Calculated properties

InCuNi [Imma, no. 74]; HSE; near-Fermi-level density of states (DOS, window half-width ≈ 0.2 eV): 0.290 states/eV per atom
Ag2CdGeSeTe3 [Cm]; HSE; cell volume per atom: 30.9 A^3/atom
AuNi₂Pt₃ [P4/mmm, no. 123], at p = 10 GPa; HISS; net magnetic moment μ: 0.57 μB per atom
Ga₆InAs₅Sb₂ [Imm2, no. 44], (001) in-plane biaxial strain of +1%; r²SCAN (remark: without LO-TO splitting); highest-frequency Γ mode without LO–TO splitting: 261 cm-1
AlCuCoNb [F-43m, no. 216]; r²SCAN; GH: 59.78 GPa; VRH Young's modulus: 162.6 GPa; c11: 235.7 GPa; c12: 172.5 GPa; c44: 91.43 GPa
Ti₄W₂C₅Si [P3m1, no. 156]; HSE; near-Fermi-level density of states (DOS, window half-width ≈ 0.4 eV): 0.366 states/eV per atom
SnSrO₃ [Imma, no. 74], +2.25% shear deformation between [001] and [100]; vdW-DF-cx; computed energy gap: 1.92 eV [lab value: SnSrO3 (Pnma): optical gap = 3.88 eV (298 K, direct allowed, undoped sample, UV-visible absorption)]
Ni₂RhTi₃ [P4/mmm, no. 123]; HSE12s; computed energy gap: 0.00 eV
Na2SrSnI6 [R3]; r²SCAN; minimum optical phonon frequency ω_min at the Γ point (imaginary modes negative): 34.80 cm-1; mean electronic dielectric constant ε∞: 3.978; long-wavelength refractive index n∞ averaged over polarisation directions: 1.995; refractive index difference ne − no: 0.008
CaS3 [Aea2]; GAM (remark: without LO-TO splitting); highest-frequency Γ mode without LO–TO splitting: 541 cm-1
Al2SeSH2 [P1]; BEEF-vdW; cell volume per atom: 21.7 A^3/atom
InSiTe₃ [P-31m, no. 162]; vdW-DF-cx; minimum optical phonon frequency ω_min at the Γ point (imaginary modes negative): 15.44 cm-1
Pd3CuGa2 [P4/mmm]; HSE (remark: without LO-TO splitting); highest-frequency Γ mode without LO–TO splitting: 201 cm-1
α-PbO [P4/nmm, no. 129]; r²SCAN+rVV10; a-axis length: 3.978 angstrom; c lattice constant: 5.011 angstrom; density: 9.345 g/cc; nearest-neighbor distance averaged over all atoms: 2.315 angstrom; d_min(O–first shell): 2.315 angstrom; maximum first-shell O–neighbour separation r_max: 2.315 angstrom [lab value: a = 3.97, c = 5 Å (PbO type), density = 9.3 g/cm³ (litharge (tetragonal))]
Cu3Au-type Ir₃Ta; r²SCAN; heat of formation: -0.74 eV per atom
ZnSr₂O₃ [Immm, no. 71], keeping the Ca₂ZnO₃ lattice; HSE; computed Eg^dir: 4.963 eV
PbGeTe3 [P-31m]; PET-MAD-S 1.6 (machine-learned potential) (remark: doubtful: it includes the strain energy of another functional's geometry); heat of formation: -0.21 eV per atom
In₂Y₂Se₅S [Cm, no. 8], under uniaxial strain of -1.5% in the [001] direction; r²SCAN+D3(BJ)-ATM; cell volume per atom: 28.1 A^3/atom
Y6MoO12 [R-3], -1.5% uniaxial strain along [11-20]; GGA-PBEsol; minimum optical phonon frequency ω_min at the Γ point (imaginary modes negative): 107.0 cm-1; mean electronic dielectric constant ε∞: 4.918; long-wavelength refractive index n∞ averaged over polarisation directions: 2.217
V2Rh3 [Immm], at 8 GPa; HSE; cell volume per atom: 13.0 A^3/atom
hexagonal close-packed Ru; rMS-RPBEl; cell volume per atom: 13.5 A^3/atom [lab value: volume = 13.57 Å³/atom (diffraction)]
Al₃NP₂ [Imm2, no. 44]; HSE; computed energy gap: 1.09 eV
Hg8SSe7 [P3m1]; Stillinger-Weber (force field) (remark: without LO-TO splitting); highest-frequency Γ mode without LO–TO splitting: 334 cm-1
AuRbH₂I₄ [I222, no. 23]; HSE; computed Eg^dir: 3.321 eV; hole effective mass (harmonic mean over directions): 1.121 m₀